Calculated properties

SnCdTe2 (space group P4/mmm) was studied in PBEsol+D3(BJ), where its cell volume per atom equals 27.5 Å3/atom.
Within r2SCAN, TiV2 (space group Fd-3m) is found to have a cell volume per atom of 14.9 Å3/atom.
HfZrTi2Se8 (space group Pmm2) was studied in PBE+D3(BJ), where its cell volume per atom equals 24.0 Å3/atom.
Pt8GeSi7 (space group Pm) (-1.5% biaxial strain in the (100) plane) was studied in SevenNet-0 (machine-learned potential), where its cell volume per atom equals 15.7 Å3/atom.
TaW3 (space group R-3m) was studied in PBE, where its cell volume per atom equals 16.9 Å3/atom.
Within PBEsol, Ti (space group Fm-3m) is found to have a cell volume per atom of 16.6 Å3/atom. Measurements on Ti (P63/mmc) find a volume of 17.66 Å³/atom (diffraction).
Within PBEsol, PbNaO2 (space group P4/mmm) is found to have a cell volume per atom of 13.7 Å3/atom.
rhombohedral Al4C3 was studied in SevenNet-0 (machine-learned potential), where its cell volume per atom equals 11.7 Å3/atom. Measurements on Al4C3 (R-3m) find a volume of 11.42 Å³/atom (diffraction).
Sn3C2Ge (space group Cm) was studied in PBEsol, where its cell volume per atom equals 19.4 Å3/atom.
Within PBE, MgCu2SiO4 (space group P-3m1) (at 2 GPa) is found to have a cell volume per atom of 10.9 Å3/atom.
Within PBEsol, 4H-Si is found to have a cell volume per atom of 20.1 Å3/atom. Measurements on Si (Fd-3m) find a volume of 20.02 Å³/atom (diffraction).
Within GFN1-xTB (tight binding), SiSn (space group R3m) is found to have a cell volume per atom of 27.3 Å3/atom.
V6Zn2CSe (space group P4/mmm) was studied in MACE-MPA-0 (machine-learned potential), where its cell volume per atom equals 14.8 Å3/atom.
KIn2CP (space group P4mm) (-0.75% biaxial strain in the (110) plane) was studied in r2SCAN, where its cell volume per atom equals 25.3 Å3/atom.
WVO4 (space group P21/c) (spins ferromagnetic) was studied in PBE, where its cell volume per atom equals 11.0 Å3/atom.
Within PET-MAD-S 1.6 (machine-learned potential), HfSi5N8 (space group I-4) is found to have a cell volume per atom of 10.5 Å3/atom.
FeCo5Pt6 (space group Cmmm) (-1.5% biaxial strain in the (001) plane) was studied in MACE-MPA-0 (machine-learned potential), where its cell volume per atom equals 13.4 Å3/atom.
Within PET-OMat-S (machine-learned potential), KLiHfN2 (space group P-4m2) is found to have a cell volume per atom of 17.5 Å3/atom.
InGa2Al3Sb6 (space group Pm) was studied in PET-OMat-S+D3(BJ) (machine-learned potential), where its cell volume per atom equals 29.9 Å3/atom.
Within MACE-MPA-0 (machine-learned potential), SnCdS2 (space group R-3m) is found to have a cell volume per atom of 22.9 Å3/atom.
cubic Mg2Sn was studied in r2SCAN, where its cell volume per atom equals 25.7 Å3/atom. Experiment gives it a volume of 25.80 Å³/atom (diffraction).
Ge7Sn (space group Amm2) was studied in r2SCAN+D3(BJ), where its cell volume per atom equals 24.1 Å3/atom.
AlB5N6 (space group R3) (at 4 GPa) was studied in PBEsol, where its cell volume per atom equals 6.5 Å3/atom.
Ti3AlC (space group Pm-3m) (at 2 GPa) was studied in PBEsol, where its cell volume per atom equals 14.0 Å3/atom.
Within PET-OMAD-S (machine-learned potential), Al5P4As (space group I-4) (-3% biaxial strain in the (001) plane) is found to have a cell volume per atom of 20.3 Å3/atom.
marcasite-type RuTe2 (space group Pnnm) (+1.2% uniaxial strain along [100]) was studied in PBE+rVV10L, where its cell volume per atom equals 23.3 Å3/atom. In experiments on unstrained RuTe2 (Pnnm), the volume is 22.66 Å³/atom (diffraction).
Within LDA, Si3GeSn2 (space group Imm2) (-2% biaxial strain in the (001) plane) is found to have a cell volume per atom of 23.3 Å3/atom.
Within PBEsol, YTaO4 (space group P21) is found to have a cell volume per atom of 11.7 Å3/atom. Experimentally, YTaO4 (P2/c) has a volume of 12.25 Å³/atom (diffraction).
Within PBEsol, Fe2MnNi2 (space group R-3m) (remark: doubtful) is found to have a cell volume per atom of 10.3 Å3/atom.
Within EAM (force field), Fe2Co3Ag3 (space group P4mm) (+1.2% uniaxial strain along [100]) is found to have a cell volume per atom of 13.8 Å3/atom.
Ge3Si (space group P-4m2) was studied in MS2, where its cell volume per atom equals 22.1 Å3/atom.
Within PBE+D3(BJ), TaPtTe4 (space group P2/m) is found to have a cell volume per atom of 26.0 Å3/atom.